DFT results

Measurements on unstrained AgBiSe2 (P-3m1) find a band gap of 0.6 eV (at an unstated temperature). When β-AgBiSe<sub>2</sub> (+1.5% [0001] uniaxial strain) is calculated with HSE06@PBE, the calculated band gap is 0.8 eV. We ran GW (G₀W₀@PBE) on Al<sub>2</sub>BrClSe<sub>2</sub> (space group Pmm2) (under biaxial strain of +2.4% in the (001) plane) and found that its calculated band gap is 2.7 eV. We ran LDA on lithium gold tantalum bromide (LiAuTaBr<sub>6</sub>) (space group R3) (lattice fixed to that of LiAuTaCl<sub>6</sub>) and found that its calculated band gap is 0.0 eV. When zinc cobalt telluride (ZnCo<sub>2</sub>Te<sub>4</sub>) (space group Fd-3m) is calculated with LDA, the calculated band gap is 0.0 eV. We ran LDA on gold oxide (AuO<sub>2</sub>) (space group I4<sub>1</sub>/amd) and found that its calculated band gap is 0.0 eV. We ran HSE06 on As<sub>2</sub>Ge<sub>2</sub>Te<sub>5</sub> (space group P-3m1) (under 3 GPa) and found that its calculated band gap is 0.3 eV. In the lab, KSnAs (P63mc) shows an optical gap of 0.65 eV (from a Tauc plot for an indirect gap, at an unstated temperature, by diffuse reflectance). When potassium tin arsenide (KSnAs) (space group P6<sub>3</sub>mc) is calculated with GW (G₀W₀@PBE), the calculated band gap is 0.5 eV. When BiCCaN (space group R3m) is calculated with GGA-PBEsol, the calculated band gap is 0.0 eV. We ran HSE06@PBE on cadmium mercury telluride (CdHg<sub>2</sub>Te<sub>3</sub>) (space group C2) (-0.75% [100] uniaxial strain) and found that its calculated band gap is 0.9 eV. Experiment gives ZnS (zincblende, F-43m) a band gap of 3.7 eV (300 K). We ran HSE06@PBE on zinc sulfide (ZnS) (space group P6<sub>2</sub>22) and found that its calculated band gap is 2.6 eV. As measured, PtS (tetragonal, B17, P42/mmc) has a band gap of 0.64 eV (polycrystal, thermal gap, p-type). We ran GW (G₀W₀@PBE) on cooperite (PtS) (under biaxial strain of +2% in the (001) plane) and found that its calculated band gap is 1.2 eV. We ran r2SCAN+D3(BJ) on MgSnO2 (space group P4mm) and found that its calculated band gap is 1.8 eV. We ran GGA-PBEsol on ordered Hf<sub>0.25</sub>Ti<sub>0.75</sub>O<sub>2</sub> (space group C222) and found that its calculated band gap is 2.2 eV. We ran GGA-PBE on intermetallic TiZr<sub>2</sub>Zn (space group R-3m) (lattice fixed to that of TiZr<sub>2</sub>Al) and found that its calculated band gap is 0.0 eV. When B2 HgLi (-1.5% [110] uniaxial strain) is calculated with GGA-PBE, the calculated band gap is 0.0 eV. As measured, GaN (hexagonal) has a band gap of 3.51 eV (direct, extrapolated to 0 K). We ran PBE0@PBE on rocksalt GaN and found that its calculated band gap is 2.4 eV. We ran PBE+rVV10L on In4AlGaAs6 (space group C222) and found that its calculated band gap is 0.0 eV. We ran HSE03 on LiMg2O4 (space group Imma) and found that its calculated band gap is 0.0 eV. Measurements on AlAs (F-43m) find a band gap of 2.15 eV (300 K). When wurtzite AlAs (space group P63mc) is calculated with HSE06, the calculated band gap is 2.4 eV. We ran LDA on nickel indium arsenide (Ni<sub>2</sub>InAs) (space group Pmn2<sub>1</sub>) and found that its calculated band gap is 0.0 eV. When Pd6AlBBi (space group P-6) is calculated with LDA, the calculated band gap is 0.0 eV. We ran HSEsol on Hf2ZrTiS8 (space group Pmm2) (at 4.5 GPa) and found that its calculated band gap is 1.1 eV. When Ge3N4 (space group P31c) (-2.4% biaxial strain in the (0001) plane, other dimensions held) is calculated with r²SCAN, the calculated band gap is 3.4 eV. We ran HSE06@PBE on HfZr2SiO8 (space group C2/m) and found that its calculated band gap is 4.4 eV. In the lab, unstrained GaSe (P63/mmc) shows a band gap of 2.01 eV (295 K, photoluminescence peak). We ran GGA-PBE on 2H β-GaSe (under biaxial strain of -1.5% in the (0001) plane) and found that its calculated band gap is 1.1 eV. When thallium niobium sulfide (TlNbS<sub>3</sub>) (space group Pnma) is calculated with HSE06@PBE, the calculated band gap is 1.3 eV. We ran GGA-PBEsol on HgBa2CoO4 (space group P4/mmm) (-0.75% uniaxial strain along [100]) and found that its calculated band gap is 0.0 eV. We ran GW (G₀W₀@PBEsol) on zinc chloride (ZnCl<sub>2</sub>) (space group R-3m) (under 0.5 GPa) and found that its calculated band gap is 6.2 eV. In experiments on unstrained Si2Sr (P4132), the band gap is 0.04 eV (infrared optical conductivity). We ran rSCAN on β-Si<sub>2</sub>Sr (under biaxial strain of +3% in the (110) plane) and found that its calculated band gap is 0.0 eV. Measurements on Br2Pb (Pnma) find a band gap of 4.23 eV (from exciton spectrum). When cotunnite-type Br<sub>2</sub>Pb (space group Pnma) is calculated with GGA-PBEsol, the calculated band gap is 3.0 eV. We ran GGA-PBEsol on intermetallic Ag<sub>5</sub>CdSn<sub>2</sub> (space group Pmm2) (-1% [100] uniaxial strain) and found that its calculated band gap is 0.0 eV. When Al4PAs3 (space group Pmm2) is calculated with HSE06, the calculated band gap is 2.0 eV.